double perovskite TiCa2SiO6, +4.5% biaxial strain in the (001) plane | PBE | calculated smallest direct gap 2.166 eV
pyrite-type GeO2, at 12 GPa | PBEsol (remark: without LO-TO splitting) | top optical phonon 729 cm-1; vs experiment: GeO2 (rutile-type, P42/mnm) at ambient pressure: highest zone-centre phonon = 873 cm⁻¹ (300 K, micro-Raman spectroscopy)
ordered Mg0.5Zn0.5O [R-3m], +1% biaxial strain in the (0001) plane | PBE | lattice constant a 3.068 Å | lattice constant c 29.55 Å | density 5.033 g/cm³ | mean distance to the nearest neighbour 2.148 Å | shortest distance from Zn to its first shell of neighbours 2.169 Å | longest distance from Zn to its first shell of neighbours 2.179 Å
B2 AlCo, +2.25% uniaxial strain along [001], other dimensions held | MEAM (force field) | energy relative to the unstrained cell 4.574 meV/atom | uniaxial stress, positive in tension 5.356 GPa
cubic AlP, +1.2% biaxial strain in the (110) plane | GFN1-xTB (tight binding) (remark: without LO-TO splitting) | top optical phonon 363 cm-1; vs experiment: unstrained AlP (F-43m): zone-centre TO phonon = 54.6 meV (300 K)
ordered ScIn0.5Al0.5O3 [R3] | r2SCAN | elastic constant C33 282.3 GPa | elastic constant C44 86.72 GPa | Poisson's ratio (Hill average) 0.306 | longitudinal speed of sound in a polycrystal 7.997 km/s | transverse speed of sound in a polycrystal 4.229 km/s | elastic Debye temperature 631.3 K
fluorite-type Sn2Pt [Fm-3m] | PET-MAD-S 1.6 (machine-learned potential) | bulk modulus 78 GPa
C15 V2Ta, +1.6% uniaxial strain along [111] | PBEsol | volume 14.7 Å³/atom; vs experiment: unstrained V2Ta (Fd-3m): volume = 15.29 Å³/atom (diffraction)
CdSn5O6 [Cm] | PBE+D3(BJ) (remark: doubtful: it includes the strain energy of another functional's geometry) | energy of formation -1.23 eV/atom
Zr2InS3 [P-3m1], at 0.5 GPa | PBE | lattice constant a 3.661 Å | lattice constant c 11.20 Å | density 5.029 g/cm³ | mean distance to the nearest neighbour 2.710 Å
ordered W0.5Mo0.5Te2 [Pmma] | rVV10 | lattice constant a 14.24 Å | lattice constant b 3.599 Å | lattice constant c 6.235 Å | density 8.215 g/cm³ | mean distance to the nearest neighbour 2.766 Å | shortest distance from Mo to its first shell of neighbours 2.765 Å
CuGaAsCl [I212121], at 8 GPa | MS2 | hole mass (harmonic mean over directions) 0.420 m_e